Computed values

According to DD-RSH-CAM, In₂Ba₃O₅Cl₂ (I4/mmm) has a computed largest Eg near the Fermi energy of 4.340 eV and a computed HOMO-LUMO gap of 4.340 eV.
At the hybrid DFT (HSE06) level, a neutral Ga-on-In antisite (GaIn) (site 1 of 4) in GaIn₂PAs₂ (P3m1) (48-atom simulation cell) shows a computed largest Eg near the Fermi energy of 0.523 eV and a computed HOMO-LUMO gap of 0.523 eV.
According to r2SCAN+D3(BJ), a Sb atom occupying a P lattice site (SbP) in cristobalite-type PNO (I2₁2₁2₁) (1-in-12 replacement) has a computed largest Eg near the Fermi energy of 3.600 eV and a computed HOMO-LUMO gap of 3.600 eV.
At the DFT (PBEsol) level, a Ba atom occupying a K lattice site (BaK) in MnNaK₂Cl₆ (I4/m) (1-in-6 replacement) (remark: doubtful) shows a computed largest Eg near the Fermi energy of 0.868 eV.
At the DFT (r2SCAN) level, a S atom occupying a Se lattice site (SSe) in InHg₂CsSe₄ (I222) (1-in-16 replacement) shows a computed largest Eg near the Fermi energy of 1.871 eV and a computed HOMO-LUMO gap of 1.871 eV.
At the DFT (LDA) level, GaAlSb2 (P-4m2) shows a computed largest Eg near the Fermi energy of 0.685 eV and a computed HOMO-LUMO gap of 0.685 eV.
According to DD-RSH-CAM, strontium dialuminate (C2/c) has a computed largest Eg near the Fermi energy of 8.072 eV and a computed HOMO-LUMO gap of 8.072 eV. Measurements on SrAl4O7 (C2/c) find an optical gap of 5.11 eV (powder, doped with 15% Dy3+, combustion synthesis, UV absorption).
At the MVS level, a Sb atom occupying a Sn lattice site (SbSn) in tetragonal perovskite TiSnO₃ (P4mm) (1-in-8 replacement) shows a computed largest Eg near the Fermi energy of 1.128 eV and a computed HOMO-LUMO gap of 0.000 eV. In the lab, undoped TiSnO3 (R-3) shows a band gap of 1.82 eV (powder, diffuse reflectance).
According to RS-DDH, C2A (Fmmm) has a computed largest Eg near the Fermi energy of 6.448 eV and a computed HOMO-LUMO gap of 6.448 eV.
At the hybrid DFT (HSE06) level, a neutral Zn-on-Mg antisite (ZnMg) in ZnCdMgO₃ (P6₃mc) (48-atom simulation cell) shows a computed largest Eg near the Fermi energy of 2.037 eV and a computed HOMO-LUMO gap of 2.037 eV.
At the rMS-RPBEl level, CsRb3Cd2Sn2 (Pm) shows a computed largest Eg near the Fermi energy of 0.366 eV and a computed HOMO-LUMO gap of 0.366 eV.
According to DFT (LDA), a Si atom occupying a N lattice site (SiN) in cuprous nitride (Pm3̄m) (Si doping level: 11.1%) (remark: doubtful: the moment doesn't fit the electron count, so bands are partly filled on this k-mesh) has a computed largest Eg near the Fermi energy of 0.269 eV and a computed HOMO-LUMO gap of 0.000 eV. In the lab, undoped Cu3N (anti-ReO3, Pm-3m) shows an optical gap of 1.92 eV (UV-vis absorption).
According to B3LYP, Al₂Ga₄P₃Sb₃ (P3m1) has a computed largest Eg near the Fermi energy of 0.520 eV and a computed HOMO-LUMO gap of 0.520 eV.
According to HSE06+D3(BJ), Bi₂Ca₂Se₅ (P3̄m1) has a computed largest Eg near the Fermi energy of 1.478 eV and a computed HOMO-LUMO gap of 1.478 eV.
At the PBE0+SOC level, Ca4LaB3O10 (Cm) shows a computed largest Eg near the Fermi energy of 6.753 eV and a computed HOMO-LUMO gap of 6.753 eV.
According to r2SCAN+D4, a neutral In interstitial in In6GaAs6Sb (P1) (28-atom cell) has a computed largest Eg near the Fermi energy of 0.361 eV and a computed HOMO-LUMO gap of 0.000 eV.
According to hybrid DFT (HSE06), AgBi2O3F (P21/m) has a computed largest Eg near the Fermi energy of 2.616 eV and a computed HOMO-LUMO gap of 2.616 eV.
At the DSH level, Cd6SeTe5 (P3m1) shows a computed largest Eg near the Fermi energy of 1.291 eV and a computed HOMO-LUMO gap of 1.291 eV.
According to hybrid DFT (HSE06), Ba2LaCu5S6 (C2/m) has a computed largest Eg near the Fermi energy of 1.806 eV and a computed HOMO-LUMO gap of 1.806 eV.
At the SCAN+rVV10 level, K2NaGaI4 (P2/m) shows a computed largest Eg near the Fermi energy of 3.373 eV and a computed HOMO-LUMO gap of 3.373 eV.
According to WC, a Sr atom occupying an Y lattice site (SrY) in yttrium oxytungstate (P4₂/mnm) (1-in-8 replacement) has a computed largest Eg near the Fermi energy of 2.624 eV and a computed HOMO-LUMO gap of 0.000 eV.
At the SOGGA level, a B atom occupying a Si lattice site (BSi) in ordered CaGe₀.₅Si₀.₅N₂ (I4̄) (1-in-4 replacement) shows a computed largest Eg near the Fermi energy of 3.314 eV and a computed HOMO-LUMO gap of 0.000 eV.
At the r2SCAN+SOC level, Sc2S3 (R-3) shows a computed largest Eg near the Fermi energy of 1.769 eV and a computed HOMO-LUMO gap of 1.769 eV. Experiment gives Sc2S3 (Fddd) a band gap of 2.8 eV.
At the hybrid DFT (HSE06) level, ordered Cs₀.₂Rb₀.₈I (Immm) shows a computed largest Eg near the Fermi energy of 4.789 eV and a computed HOMO-LUMO gap of 4.789 eV.
According to hybrid DFT (HSE06), a Se atom occupying an As lattice site (SeAs) (site 2 of 2) in Ga₂InP₂As (P3m1) (1-in-6 replacement) has a computed largest Eg near the Fermi energy of 1.110 eV and a computed HOMO-LUMO gap of 0.000 eV.
At the vdW-DF2 level, a neutral Te vacancy (site 7 of 7) in Cd6ZnTe7 (R3m) (42-atom cell) shows a computed largest Eg near the Fermi energy of 0.559 eV and a computed HOMO-LUMO gap of 0.559 eV.
At the HSE06+D3(BJ) level, a neutral vacancy on the Se sublattice (VSe) (site 2 of 2) in ordered HfS₁.₆Se₀.₄ (P3m1) (45-atom simulation cell) (remark: doubtful: the k-mesh, or the interpolation on it, may be too coarse) shows a computed largest Eg near the Fermi energy of 0.875 eV, a M_tot per cell of 0.497 μB and a max. atomic spin moment ms of 0.075 μB. Experiment gives undoped HfS1.6Se0.4 (alloy, P-3m1) a band gap of 1.73 eV (300 K, optical absorption edge).
According to hybrid DFT (HSE06), cobalticyanic acid (P3̄1m) has a computed largest Eg near the Fermi energy of 6.739 eV and a computed HOMO-LUMO gap of 6.739 eV.
At the r2SCAN+D3(BJ) level, a neutral Bi-on-In antisite (site 1 of 3) in BiIn3Sb2Te9 (P1) (30-atom cell) shows a computed largest Eg near the Fermi energy of 0.253 eV and a computed HOMO-LUMO gap of 0.253 eV.
According to M11-L, cesium magnesium triiodide (P6₃/mmc) has a computed largest Eg near the Fermi energy of 3.881 eV and a computed HOMO-LUMO gap of 3.881 eV. In the lab, it shows a band gap of 4.8 eV (CsNiCl3 type, approximate value).
At the DFT (PBEsol) level, RuLaCa₂O₆ (R3̄) shows a computed largest Eg near the Fermi energy of 0.325 eV and a computed HOMO-LUMO gap of 0.325 eV.
At the evGW0@PBEsol level, Sr3NBi (Pm-3m) shows a computed largest Eg near the Fermi energy of 0.414 eV and a computed HOMO-LUMO gap of 0.414 eV. Experiment gives it a band gap of 0.89 eV (powder, diffuse reflectance).